[PET-MAD-S 1.6 (machine-learned potential)] Hf2CN (P4/nmm), 4 + 4 superlattice: cell volume per atom = 12 Å³/atom
[SCAN] NaCl-type CaTe: hole effective mass (harmonic mean over directions) = 0.351 m_0
[PBEsol] CrNiAs (Pmm2): cell volume per atom = 13 Å³/atom [experiment: CrNiAs (P-62m): volume = 13.09 Å³/atom (diffraction)]
[r²SCAN] Sb2Se2Te, sheet, two layers, turned 180°, Se over Sb (remark: doubtful): valence band maximum below the vacuum level = 4.6 eV
[PBE] Mn₆Zn₂CN (P4/mmm): cell volume per atom = 11 Å³/atom
[HSE06@PBE] KAlF₄ (I4̄m2): calculated bandgap = 8.9 eV
[LDA] ZnMnSeS (P3m1), superlattice with a 2 + 2 repeat: largest atomic spin magnetic moment = 4.784 μ_B
[optB88-vdW] Pb₄C₂SiGe (Pm), superlattice with a 2 + 2 repeat (remark: doubtful: it includes the strain energy of another functional's geometry): enthalpy of formation = 1.1 eV per atom
[LDA] CdCl₂, two-dimensional (2D) nanosheet, 2L, parallel orientation, Cl eclipsing Cl: valence band maximum below the vacuum level = 8.0 eV
[PW91] Nb₂W₄IrPt (Pm): DOS within ~0.4 eV of E_F = 1.016 states/eV per atom
[r²SCAN] ZnPbHg₂S₂Te₂ (P3m1), superlattice with a 1 + 1 repeat (remark: doubtful: the gap is so narrow that the bands may be inverted): hole effective mass (harmonic mean over directions) = 0.394 m_0
[PBE+D3(BJ)] InTe, two-dimensional (2D) nanosheet, 2L, parallel orientation, Te eclipsing Te: valence band maximum below the vacuum level = 5.2 eV
[PET-MAD-S 1.6+D3(BJ) (machine-learned potential)] WSe2, sheet, two layers, parallel, Se over Se: interlayer binding energy of the bilayer = 0.309 J m⁻²
[PET-OMat-S (machine-learned potential)] MoWGe2Si2 (Amm2), 1 + 1 superlattice: Hill shear modulus = 137.2 GPa, aggregate Young's modulus Y (VRH) = 328.4 GPa, maximum zone-centre phonon frequency ω_max of the modelled cell = 352.6 cm^-1, Poisson's ratio (Voigt–Reuss–Hill average) = 0.197, polycrystalline P-wave velocity = 6.289 km/s, transverse sound velocity v_t of the polycrystalline aggregate = 3.863 km/s
[PBEsol] PbSiCSn (Pmn21): DOS within ~0.4 eV of E_F = 0.353 states/eV per atom
[PBE] galena (PbS): cell volume per atom = 27 Å³/atom [experiment: volume = 25.91 Å³/atom (150 K, diffraction)]
[PBE0@PBE] GaTe, two-dimensional (2D) nanosheet, two stacked monolayers, same orientation, tellurium over hollow sites (remark: doubtful): EA = 3.4 eV
[revPBE+D3(BJ)] GaSe, two-dimensional (2D) nanosheet, two monolayers stacked with a 180° twist, selenium over hollow sites: valence band maximum below the vacuum level = 5.4 eV
[PBEsol+SOC] TaSnC₂ (P3m1), superlattice with a 2 + 2 repeat: DOS within ~0.4 eV of E_F = 0.252 states/eV per atom
[PBE] BaSrMoWO6 (P4/mmm), 2 + 2 superlattice: DOS within ~0.4 eV of E_F = 0.378 states/eV per atom
[PBE] PdNiGe₂ (Pmc2₁) (remark: doubtful: it includes the strain energy of another functional's geometry): enthalpy of formation = -0.3 eV per atom
[MACE-MPA-0 (machine-learned potential)] BaSrZrTiO6 (Pmm2), 2 + 2 superlattice: cell volume per atom = 14 Å³/atom
[r²SCAN] MgGeAs2 (I-42d): cell volume per atom = 25 Å³/atom
[optB88-vdW] SiGeTeS3 (P2), 2 + 2 superlattice: electron effective mass = 0.79 m_0